DFT results

When CoSbS<sub>3</sub> [C2/m] is calculated with rev-vdW-DF2, the volume per atom is 20 Å³/atom.
When CaReSb₂ [P4/nmm, tetragonal] is calculated with PET-OMat-S (machine-learned potential), the volume per atom is 24 Å³/atom.
When BaNiS<sub>3</sub> [P6<sub>3</sub>/mmc] is calculated with PBEsol, the volume per atom is 20 Å³/atom.
When CoNiAgCu [Pmm2] (+1% uniaxial strain along [001]) is calculated with LDA, the volume per atom is 12 Å³/atom.
When Sr<sub>2</sub>Nb<sub>2</sub>O<sub>7</sub> [Cmc2<sub>1</sub>] (-4.5% biaxial strain parallel to (001)) is calculated with PBEsol, the volume per atom is 13 Å³/atom. Experiment gives unstrained Sr2Nb2O7 (Cmc21) a volume of 13.58 Å³/atom (diffraction).
We ran PBEsol on Sc<sub>8</sub>AsP<sub>3</sub>Se<sub>4</sub> [R-3m] and found that its volume per atom is 19 Å³/atom.
When FeSbTe [P21/c] is calculated with PBEsol, the volume per atom is 20 Å³/atom.
When SrCrFeP<sub>2</sub> [I-4m2] is calculated with PET-OMat-S (machine-learned potential), the volume per atom is 17 Å³/atom.
When N [C222<sub>1</sub>] (under 1 GPa) is calculated with PET-OMAD-S+D3(BJ) (machine-learned potential), the volume per atom is 18 Å³/atom.
When Ba<sub>2</sub>AgAuIn [Imm2] (+2.4% uniaxial deformation along [010]) is calculated with PBEsol, the volume per atom is 30 Å³/atom.
When Zn<sub>6</sub>S<sub>3</sub>Se<sub>2</sub>Te [R3m] is calculated with PBEsol, the volume per atom is 22 Å³/atom.
We ran PET-MAD-S 1.6 (machine-learned potential) on Lu3Sb2Te [P63/mmc] and found that its volume per atom is 28 Å³/atom.